Calculated properties

r²SCAN+rVV10 run on SnSe (space group P63/mmc) finished: bulk modulus B0 = 50 GPa [measured: SnSe (alpha-SnSe, GeS type, orthorhombic Pnma): bulk modulus = 31.1 GPa (synchrotron powder XRD in DAC)]